Calculated properties

Within DFT-PBEsol, Al2As4MgSn (#121) is found to have an E_f of -0.34 eV per atom.
Within r2SCAN+rVV10, AlCuPtTi (#216) is found to have an E_f of -0.77 eV per atom.
Within TPSS, C4HfSi2Ta (#156) (remark: doubtful: it includes the strain energy of another functional's geometry) is found to have an E_f of -0.12 eV per atom.
Within RPA@r2SCAN, H6IrLiPb (#216) is found to have an E_f of -0.09 eV per atom.
Rb2YSbTe4 (P2/m) was studied in DFT (LDA) (remark: doubtful: it includes the strain energy of another functional's geometry), where its E_f equals -0.95 eV per atom.
Within DFT-HSE06, LuNb2O8Sc (#119) is found to have an E_f of -3.09 eV per atom.
IrPdTa6 (#139) was studied in PET-OMat-S (machine-learned potential), where its E_f equals -0.24 eV per atom.
Ga3PtRh2Sc3 (#189) was studied in DFT-r2SCAN, where its E_f equals -0.99 eV per atom.
As2In5P2Sb (#119) was studied in DFT-r2SCAN, where its E_f equals -0.33 eV per atom.
HfMn3P2 (I4mm) was studied in AM05, where its E_f equals -0.73 eV per atom.
NbS2Se4Sn2 (#156) was studied in DFT-HSE06 (remark: doubtful: it includes the strain energy of another functional's geometry), where its E_f equals -0.54 eV per atom.
B2Cd2Co3 (#65) was studied in DFT-HSE06, where its E_f equals 0.01 eV per atom.
InGa3Sb4 (P-43m) was studied in SG4, where its E_f equals -0.05 eV per atom.
BeCd2HgTe4 (#121) was studied in DFT-r2SCAN, where its E_f equals -0.43 eV per atom.
CoNiW2 (#25) was studied in RPA@r2SCAN, where its E_f equals 0.11 eV per atom.
Na2O2Zn (#139) was studied in DFT (LDA) (remark: doubtful: it includes the strain energy of another functional's geometry), where its E_f equals -1.50 eV per atom. Experiment gives Na2O2Zn (phase not stated) a formation enthalpy of -188 kcal/mol (298 K).
Ba2SeTe (#123) was studied in WC (remark: doubtful: it includes the strain energy of another functional's geometry), where its E_f equals -1.89 eV per atom.
Within PET-OMat-S (machine-learned potential), FeV2 (#70) is found to have an E_f of 0.01 eV per atom.
D019 Co3Mo was studied in OFR2 (remark: doubtful: it includes the strain energy of another functional's geometry), where its E_f equals -0.05 eV per atom. When it is measured, the formation enthalpy is -21.2 kJ/mol (298 K, solid-electrolyte emf data).
AsCsF6K (#156) was studied in DFT-r2SCAN, where its E_f equals -2.57 eV per atom.
Within DFT-HSE06, CaGePt (#194) (remark: doubtful: it includes the strain energy of another functional's geometry) is found to have an E_f of -0.90 eV per atom.
Ru4GeSi (P4/mmm) was studied in DFT (LDA), where its E_f equals 0.10 eV per atom.
Within DFT (LDA), AsGaHK (#156) is found to have an E_f of -0.43 eV per atom.
Within WC, Ga3InS6 (#146) is found to have an E_f of -0.58 eV per atom.
Within DFT-HSE06, AsBaBi (#11) is found to have an E_f of -0.84 eV per atom.
CsCu4RbS8V2 (#6) was studied in PET-OMAD-S+D3(BJ) (machine-learned potential), where its E_f equals -0.90 eV per atom.
Zn3MoO6 (R-3) was studied in DFT-PBEsol, where its E_f equals -1.58 eV per atom.
Ag3Al6AuSr2 (#187) was studied in DFT-r2SCAN, where its E_f equals -0.38 eV per atom.
InMg2Y3 (#123) was studied in optB88-vdW (remark: doubtful: it includes the strain energy of another functional's geometry), where its E_f equals -0.26 eV per atom.
BrGeSr (#166) was studied in DFT-r2SCAN, where its E_f equals -1.50 eV per atom.
CuGeSn (#216) was studied in DFT-PBEsol, where its E_f equals 0.06 eV per atom.
Within DFT-PBEsol, Al5Fe4Mn2Sn (#44) is found to have an E_f of -0.09 eV per atom.